| Crystal | Space group | Method | Remark | Result | expt. |
|---|---|---|---|---|---|
| ordered Si<sub>0.25</sub>Ge<sub>0.75</sub>O<sub>2</sub> | C2 | PBEsol | - | density 3.512 g/cm³; mean distance to the nearest neighbour 1.700 Å; lattice constant a 7.066 Å; lattice constant b 7.058 Å; lattice constant c 7.091 Å; β of the conventional cell 90.05 ° | - |
| Mg4AsBr4Cl | P-6 | r2SCAN | - | density 3.173 g/cm³; mean distance to the nearest neighbour 2.578 Å; lattice constant a 7.652 Å; lattice constant c 5.441 Å; mean distance from Cl to its 3 nearest neighbours 2.492 Å; mean distance from Br to its 3 nearest neighbours 2.688 Å | - |
| ordered ZnSe<sub>0.75</sub>S<sub>0.25</sub> | P-43m | PBEsol | - | density 5.101 g/cm³; mean distance to the nearest neighbour 2.379 Å; lattice constant a 5.569 Å; mean distance from Se to its 4 nearest neighbours 2.434 Å; mean distance from S to its 4 nearest neighbours 2.346 Å | - |
| Ge<sub>2</sub>N<sub>2</sub>O | Cmc2<sub>1</sub> | LDA | - | density 4.646 g/cm³; mean distance to the nearest neighbour 1.776 Å; lattice constant a 9.264 Å; lattice constant b 5.741 Å; lattice constant c 5.088 Å; mean distance from Ge to its 4 nearest neighbours 1.802 Å | a = 9.312, b = 5.755, c = 5.105 Å (diffraction, on the paper's own axes) |
| Al<sub>2</sub>Ga<sub>4</sub>P<sub>2</sub>As<sub>3</sub>Sb | Cm | r2SCAN | - | density 4.481 g/cm³; mean distance to the nearest neighbour 2.420 Å; lattice constant a 14.90 Å; lattice constant b 4.002 Å; lattice constant c 9.581 Å; β of the conventional cell 105.9 ° | - |
| LaNdZr<sub>2</sub>O<sub>7</sub> | Imma | PBEsol | - | density 6.316 g/cm³; mean distance to the nearest neighbour 2.147 Å; lattice constant a 7.542 Å; lattice constant b 7.545 Å; lattice constant c 10.67 Å; mean distance from Nd to its 8 nearest neighbours 2.503 Å | - |
| CaTiN<sub>2</sub> | I-42d | PBEsol | - | density 3.427 g/cm³; mean distance to the nearest neighbour 2.035 Å; lattice constant a 5.364 Å; lattice constant c 7.810 Å; mean distance from Ti to its 4 nearest neighbours 1.917 Å | - |
| ordered Al<sub>0.625</sub>In<sub>0.125</sub>Ga<sub>0.25</sub>N | Cm | PBEsol | - | density 4.621 g/cm³; mean distance to the nearest neighbour 1.913 Å; lattice constant a 10.29 Å; lattice constant b 6.359 Å; lattice constant c 7.524 Å; β of the conventional cell 133.0 ° | - |
| CsNiCl3 | P63/mmc | PBE | - | density 3.505 g/cm³; mean distance to the nearest neighbour 2.673 Å; lattice constant a 7.363 Å; lattice constant c 6.013 Å; mean distance from Cs to its 12 nearest neighbours 3.754 Å | a = 7.176, c = 5.917 Å (295 K, powder X-ray diffraction) |
| Na<sub>2</sub>BaMgPNO<sub>8</sub> | P3 | PBE | - | density 3.688 g/cm³; mean distance to the nearest neighbour 1.734 Å; lattice constant a 5.206 Å; lattice constant c 7.300 Å; mean distance from P to its 4 nearest neighbours 1.550 Å; mean distance from N to its 4 nearest neighbours 1.406 Å | - |
| SnSi<sub>2</sub>S<sub>2</sub>O<sub>4</sub> | P1 | PBEsol | - | density 3.126 g/cm³; mean distance to the nearest neighbour 1.771 Å; lattice constant a 5.147 Å; lattice constant b 5.812 Å; lattice constant c 5.973 Å; mean distance from O to its nearest neighbour 1.616 Å | - |
| Ti<sub>3</sub>F<sub>6</sub>Br<sub>5</sub>Cl | C2 | PBE+D3(BJ) | - | density 3.141 g/cm³; mean distance to the nearest neighbour 2.120 Å; lattice constant a 8.727 Å; lattice constant b 16.02 Å; lattice constant c 5.521 Å; β of the conventional cell 108.4 ° | - |
| ordered Rb<sub>0.25</sub>Na<sub>0.75</sub> | Fm-3m | PBEsol | - | density 1.362 g/cm³; mean distance to the nearest neighbour 3.940 Å; lattice constant a 9.099 Å; mean distance from Rb to its 8 nearest neighbours 3.940 Å; mean distance from Na to its 8 nearest neighbours 3.940 Å | - |
| ordered AlSb<sub>0.25</sub>P<sub>0.25</sub>As<sub>0.5</sub> | Pm | PBEsol | - | density 3.594 g/cm³; mean distance to the nearest neighbour 2.447 Å; lattice constant a 5.735 Å; lattice constant b 4.063 Å; lattice constant c 8.141 Å; β of the conventional cell 90.02 ° | - |
| ordered NaGaSi<sub>0.5</sub>Ge<sub>1.5</sub>O<sub>6</sub> | P1 | PBEsol | - | density 4.596 g/cm³; mean distance to the nearest neighbour 1.799 Å; lattice constant a 5.431 Å; lattice constant b 6.596 Å; lattice constant c 6.641 Å; mean distance from Si to its 4 nearest neighbours 1.644 Å | - |
| La2Ni3PdZn3Ge3 | P3m1 | PBEsol | - | density 8.154 g/cm³; mean distance to the nearest neighbour 2.597 Å; lattice constant a 5.315 Å; lattice constant c 8.109 Å; mean distance from Pd to its 6 nearest neighbours 2.598 Å; mean distance from Ni to its 6 nearest neighbours 2.524 Å | - |
| ordered ZnSe<sub>0.5</sub>S<sub>0.25</sub>Te<sub>0.25</sub> | Pmm2 | r2SCAN | - | density 5.176 g/cm³; mean distance to the nearest neighbour 2.422 Å; lattice constant a 4.042 Å; lattice constant b 8.093 Å; lattice constant c 5.678 Å; mean distance from Zn to its 4 nearest neighbours 2.475 Å | - |
| scheelite-type BaWO<sub>4</sub> | - | PBEsol | - | density 6.486 g/cm³; mean distance to the nearest neighbour 1.942 Å; lattice constant a 5.605 Å; lattice constant c 12.55 Å; mean distance from Ba to its 8 nearest neighbours 2.736 Å | density 6.4 g/cm³ (tetragonal), a = 5.6, c = 12.639 Å (H0_4 type, tetragonal, X-ray diffraction) |
| Hf<sub>3</sub>Ni<sub>2</sub>Si<sub>3</sub> | Cmcm | r2SCAN | - | density 10.16 g/cm³; mean distance to the nearest neighbour 2.443 Å; lattice constant a 3.823 Å; lattice constant b 9.809 Å; lattice constant c 12.85 Å; mean distance from Ni to its 4 nearest neighbours 2.316 Å | density 9.97 g/cm³ (orthorhombic, X-ray density, X-ray diffraction), a = 3.831, b = 9.862, c = 13.003 Å (diffraction, on the paper's own axes) |
| LiAg<sub>3</sub> | Fm-3m | PBEsol | - | density 8.469 g/cm³; mean distance to the nearest neighbour 2.761 Å; lattice constant a 6.376 Å; mean distance from Li to its 8 nearest neighbours 2.761 Å; mean distance from Ag to its 8 nearest neighbours 2.761 Å | - |
| ScBiO<sub>2</sub>Se | Cmcm | PBEsol | - | density 7.290 g/cm³; mean distance to the nearest neighbour 2.321 Å; lattice constant a 5.338 Å; lattice constant b 11.79 Å; lattice constant c 5.283 Å; mean distance from Bi to its 4 nearest neighbours 2.329 Å | - |
| ordered Cs<sub>0.5</sub>K<sub>0.5</sub>HF<sub>2</sub> | I422 | PBEsol | - | density 3.230 g/cm³; mean distance to the nearest neighbour 1.596 Å; lattice constant a 5.925 Å; lattice constant c 7.322 Å; mean distance from K to its 8 nearest neighbours 2.939 Å; mean distance from Cs to its 8 nearest neighbours 2.939 Å | - |
| ZrSc7N8 | Fm-3m | PBE | - | density 4.678 g/cm³; mean distance to the nearest neighbour 2.252 Å; lattice constant a 9.027 Å; mean distance from Sc to its 6 nearest neighbours 2.258 Å; mean distance from Zr to its 6 nearest neighbours 2.245 Å | - |
| Ca<sub>2</sub>WSeO<sub>8</sub> | I-4 | PBE | - | density 4.915 g/cm³; mean distance to the nearest neighbour 1.863 Å; lattice constant a 5.223 Å; lattice constant c 11.67 Å; mean distance from Se to its 4 nearest neighbours 1.682 Å; mean distance from W to its 4 nearest neighbours 1.808 Å | - |
| Fe<sub>2</sub>CoNi<sub>3</sub>O<sub>8</sub> | R-3m | PBEsol | doubtful | density 5.897 g/cm³; mean distance to the nearest neighbour 1.904 Å; lattice constant a 5.727 Å; lattice constant c 14.12 Å; mean distance from Ni to its 6 nearest neighbours 1.963 Å; mean distance from Co to its 6 nearest neighbours 1.915 Å | - |
| ordered Si<sub>0.5</sub>Sn<sub>0.25</sub>Ge<sub>0.25</sub> | Pm | PBE | - | density 4.149 g/cm³; mean distance to the nearest neighbour 2.453 Å; lattice constant a 7.155 Å; lattice constant b 4.105 Å; lattice constant c 7.160 Å; β of the conventional cell 109.6 ° | - |
| TiMo<sub>3</sub>C<sub>2</sub>N<sub>2</sub> | P3m1 | PBEsol | - | density 8.062 g/cm³; mean distance to the nearest neighbour 2.148 Å; lattice constant a 2.869 Å; lattice constant c 11.20 Å; mean distance from N to its 6 nearest neighbours 2.173 Å; mean distance from C to its 6 nearest neighbours 2.166 Å | - |
| HfTi<sub>2</sub>Nb<sub>3</sub>C<sub>6</sub> | C2/m | PBEsol | - | density 7.965 g/cm³; mean distance to the nearest neighbour 2.178 Å; lattice constant a 13.63 Å; lattice constant b 3.135 Å; lattice constant c 6.265 Å; β of the conventional cell 103.1 ° | - |
| In<sub>6</sub>AlBN<sub>2</sub>P<sub>6</sub> | Imm2 | PBE | - | density 4.680 g/cm³; mean distance to the nearest neighbour 2.179 Å; lattice constant a 7.725 Å; lattice constant b 7.809 Å; lattice constant c 11.06 Å; mean distance from Al to its 4 nearest neighbours 2.358 Å | - |
| GaAs | I-4m2 | PBEsol | - | density 5.287 g/cm³; mean distance to the nearest neighbour 2.453 Å; mean distance from As to its 4 nearest neighbours 2.453 Å | GaAs (zincblende, F-43m): density 5.317 g/cm³ |
| L10 NiPd | P4/mmm | PBEsol | - | density 10.86 g/cm³; mean distance to the nearest neighbour 2.590 Å; mean distance from Ni to its 12 nearest neighbours 2.615 Å; mean distance from Pd to its 12 nearest neighbours 2.615 Å | - |
| Nb<sub>3</sub>Co<sub>5</sub>Ni<sub>3</sub> | Cm | PBE | - | density 9.060 g/cm³; mean distance to the nearest neighbour 2.536 Å; lattice constant a 8.181 Å; lattice constant b 3.687 Å; lattice constant c 9.476 Å; β of the conventional cell 106.0 ° | - |